BEEF-vdW gives a neutral Ga vacancy (site 1 of 6) in monoclinic As2 Ga6 P3 Sb1 in Pm (24-site supercell) (remark: doubtful) a net spin moment of the cell of 0.919 μB.
PBE0 predicts that orthorhombic Ag2 Ba1 Ge1 S2 Se2 in Fmm2 has a calculated band gap of 1.53 eV.
DFT (r2SCAN) predicts that a neutral Cd vacancy (site 4 of 5) in Cd5Hg3Se6Te2 in P1 (32-atom cell) has a mean outward shift of the defect site's first shell of neighbours of -0.228 Å and a largest shift of a host atom of 0.324 Å.
DFT (r2SCAN) gives the (110) surface of BaPdTe in I41md (11.4 Å film) a mean distance to the nearest neighbour of 2.874 Å, a distance between the film's outermost nuclei of 10.21 Å and a shortest distance between two atoms of 2.604 Å.
hybrid DFT (HSE06) predicts that a neutral Ge vacancy (site 4 of 7) in Ge11Si in R3 (48-atom cell, Si-rich) (remark: doubtful: it includes the strain energy of another functional's geometry) has a defect formation energy of 3.24 eV.
hybrid DFT (HSE06) gives a (001) slab of orthorhombic TlI3 (thallous triiodide) in Pnma (19.1 Å thick film) a calculated smallest direct gap of 2.704 eV.
HSEsol predicts that monoclinic Co1 Cr7 Mo2 Sc2 in P2_1 (intermediate pair configuration) has a density of states within about 0.4 eV of the Fermi level of 0.608 states/eV per atom.
DFT (r2SCAN) predicts that Bi at the Pb position (site 3 of 3) in monoclinic Cd1 Pb5 S6 in C2/m (1/15 substitution) has a substitution energy of 1.32 eV.
GW (G0W0 from PBE) gives orthorhombic ordered CuGa0.5Al0.5O2 in Pmma a calculated widest gap near the Fermi level of 2.614 eV and a calculated gap between filled and empty levels of 2.614 eV. Experimentally, CuGa0.5Al0.5O2 (alloy, R-3m) has a band gap of 2.84 eV (optical absorption).
hybrid DFT (HSE06) gives the (100) surface of Sn3Si6C in Imm2 (7.8 Å film) (remark: doubtful: it includes the strain energy of another functional's geometry) a surface energy of 0.85 J/m².
DFT (LDA) gives the orthorhombic Cu1 Fe1 Pd3 (100) surface in Cmcm (3.9 Å thick film) a calculated band gap of 0.00 eV.
MS2 predicts that a neutral Mg vacancy (site 2 of 5) in Mg5Zn3O8 in P3m1 (48-atom cell, from the pure elements) (remark: doubtful: it includes the strain energy of another functional's geometry) has a defect formation energy of 8.22 eV.